1. GeIn$_4$S$_4$ (Pa-3, No. 205): r²SCAN average volume per atom 25.9 Å3/atom; vs lab value: volume = 24.75 Å³/atom (diffraction)
2. alpha-sodium antimony disulfide: the RPA on the volume (on PBEsol's orbitals) volume in the random-phase approximation 23.61 Å3/atom; vs lab value: NaSbS2 (P-1): volume = 23.95 Å³/atom (diffraction)
3. C$_3$Ti$_2$V$_2$ (C2/m, No. 12): r²SCAN shear modulus G 157 GPa, Young's modulus 378 GPa
4. Rh$_3$Y (P6$_3$/mmc, No. 194): r²SCAN K$_0$ 181 GPa